Mg4ZnGa, (110) film, about 12 Å thick, with Si for the outermost Ga by DFT-r2SCAN -> calculated band gap 0.00 eV
AgTeI in C2/m, (010) surface, 8.4 Å film by DFT (LDA) -> calculated band gap 0.00 eV
CoCu2 in P2/m by DFT-HSE06 -> calculated band gap 0.00 eV
HfFeRhAl, (110) film, about 9 Å thick by HSE12 -> calculated band gap 0.00 eV
Fe2ZnAl(100) slab in I-4m2, 3.6 Å thick film by DFT-HSE06 -> calculated band gap 0.00 eV
wolframite-type MgMoO4 in P2/c by DFT-HSE06 -> calculated band gap 4.07 eV [lab value: MgMoO4 (C2/m): optical gap = 4.97 eV (the energy at which the edge's Urbach tails converge, from 100 to 500 K, by optical absorption, on a single crystal)]
InGa2P2Sb in Cm by sX-LDA -> calculated band gap 0.75 eV
AuBiO2, film, in (001) orientation,, around 12 Å in thickness, indices relative to the ordered structure's axes, outermost Bi exchanged for As by DFT-HSE06 -> calculated band gap 2.04 eV
ordered Mg0.5Cd0.5CuO2 in Cmmm by DFT (LDA) -> calculated band gap 0.00 eV
BaPb2 in Pnma by DFT-HSE06 (remark: doubtful: the gap is so narrow that the bands may be crossed or inverted) -> calculated band gap 0.11 eV
Y2NiSi2 in C2/m, (010) surface, 8.3 Å film by HSE03 -> calculated band gap 0.00 eV
In5Sn(10-10) slab in R32, 6.6 Å thick film by DFT-PBEsol -> calculated band gap 0.00 eV